First-principles data

Q: What does HSEsol give for Cs2PdI2Br4 in Imm2?
A: The net magnetic moment μ is 0.00 μ_B/atom.

Task: estimate the DFT-r2SCAN result for TiFeCoGe in F-43m.
Answer: E_f -0.38 eV per atom

Q: What does a learned potential, on a structure that the potential relaxed and DFT didn't give for Sm3Y3MoTe2 in P-62m?
A: The volume of the MLFF-optimized structure without DFT optimization is 28.19 Å³/atom, the E_f (MLIP energy and geometry, not DFT-relaxed) is -0.700 eV per atom and the ML-potential decomposition energy (negative if stable, structure relaxed by the potential and not by DFT) is 155 meV/atom.

Q: What does constrained RPA (on r²SCAN's bands without spin) give for CsTiBr4 in Cmcm (bands: r2scan)?
A: The constrained-RPA on-site interaction U for the frontier d manifold is 3.4 eV, the constrained-RPA Hund's rule coupling in the frontier d manifold is 0.37 eV, the cRPA U/W ratio of the frontier d bands is 3.59 and the ratio of the intersite electron-transfer energy cost to the hopping-induced orbital broadening is 3.94.

Q: What does DFT-r2SCAN give for GdPd6In in Fm-3m?
A: The net magnetic moment μ is 0.89 μ_B/atom.

Task: estimate the r²SCAN+rVV10 result for LaBi2O4Cl in P4/mmm.
Answer: mass per unit volume 7.75 g/cm³, E_compound − E_competing phases -45 meV/atom and cohesion energy 4.97 eV per atom

Task: estimate the DFT-r2SCAN result for Ti6CuZn2 in I4/mmm.
Answer: ω_max(Γ) without LO-TO splitting 290 cm⁻¹

Q: What does DFT-r2SCAN give for NaLiSr2F6 in Fm-3m?
A: The E_f is -3.61 eV per atom.

Task: estimate the DFT-r2SCAN result for CsAsF6 in R-3m.
Answer: mass per unit volume 3.81 g/cm³, E_compound − E_competing phases -287 meV/atom and cohesion energy 3.77 eV per atom

Task: estimate the r²SCAN+rVV10 result for Ba7O4I6 in C2/m.
Answer: V/N 35.8 Å³/atom

Task: estimate the r²SCAN+U result for KMnPO4·H2O in Pmn2_1.
Answer: E_f -2.08 eV per atom

Q: What does vdW-DF-cx give for Sm(OH)2F in Pm?
A: The V/N is 10.1 Å³/atom.

Task: estimate the DFT-r2SCAN result for Sr2CuO2(CO3) in P-42_1m.
Answer: mass per unit volume 4.80 g/cm³, E_compound − E_competing phases 30 meV/atom and cohesion energy 5.46 eV per atom

Task: estimate the DFT-r2SCAN result for CsGdS2 in R-3m.
Answer: V/N 29.9 Å³/atom
As measured, it has a volume of 29.41 Å³/atom (293 K, diffraction).

Task: estimate the DFT-r2SCAN result for AgTi6S12 in C2/m.
Answer: E_f -1.42 eV per atom

Task: estimate the DFT-r2SCAN result for Fe6NiPd in R-3m.
Answer: largest site-resolved magnetic moment 3.12 Bohr magnetons, magnetization 2.22 T, magnitude of the spin polarisation of the Fermi-level density of states 60 % and energetic preference for ferromagnetism over the lowest-lying alternative ordering 78 meV per magnetic atom

Q: What does an optimally tuned hybrid (PBE-based, with a spin-orbit correction) give for Cs2MgSiTe4 in I-42m?
A: The theoretical smallest vertical gap minus fundamental gap at the optimally tuned hybrid level is 0.47 eV.

Q: What does r²SCAN+rVV10 give for TlAsTe2 in Fd-3m?
A: The net magnetic moment μ is 0.00 μ_B/atom.

Task: estimate the r²SCAN+rVV10 result for BPS4 in I222.
Answer: net magnetic moment μ 0.00 μ_B/atom

Task: estimate the DFT-r2SCAN result for CsTaS3 in Pna2_1.
Answer: net magnetic moment μ 0.00 μ_B/atom

Task: estimate the r²SCAN+rVV10 result for Pb2ThO4 in P4/nmm.
Answer: mass per unit volume 9.60 g/cm³, E_compound − E_competing phases 17 meV/atom and cohesion energy 5.95 eV per atom

Q: What does DFT-r2SCAN give for Ni2CuGaGe in Pnma (without spin polarization)?
A: The mass per unit volume is 8.40 g/cm³, the cohesion energy is 4.19 eV per atom and the density of states at the Fermi energy is 0.451 per eV per atom.

Task: estimate the DFT-PBE result for SrCeN2 in R-3m.
Answer: theoretical energy band gap 1.20 eV

Q: What does DFT-r2SCAN give for Na2AuBi in P6_3/mmc?
A: The V/N is 26.6 Å³/atom.

Q: What does DFT-r2SCAN give for LaGdCl6 in P-1?
A: The E_f is -2.69 eV per atom.

Q: What does DFT-r2SCAN give for Ba3Sr4O7 in Immm?
A: The E_f is -2.85 eV per atom.

Task: estimate the r²SCAN+U+rVV10 result for TiOCl in Pmmn.
Answer: net magnetic moment μ 0.00 μ_B/atom

Task: estimate the DFT-HSE06 result for ErBr3 in R-3 (remark: 4f levels left out).
Answer: theoretical E_g (direct) 5.27 eV

Q: What does DFT-HSE06 give for LiDyO2 in P2_1/c (remark: 4f levels left out)?
A: The theoretical E_g (direct) is 5.59 eV.

Task: estimate the the learned potential PET-MAD, at its own relaxed structure and not DFT's result for Hf9TiRh3Si in P63/mmc.
Answer: MLIP-relaxed volume 19.11 Å³/atom, MLFF-predicted E_form after MLFF relaxation -0.494 eV per atom and machine-learned force field energy above the hull of competing phases at MLFF-optimised geometries 98 meV/atom

Task: estimate the r²SCAN+rVV10 result for Ni2NbTe2 in Pnma.
Answer: V/N 19.9 Å³/atom

Q: What does r²SCAN+rVV10 give for ZrCCl8 in P-1 (without spin polarization)?
A: The mass per unit volume is 2.44 g/cm³ and the cohesion energy is 3.62 eV per atom.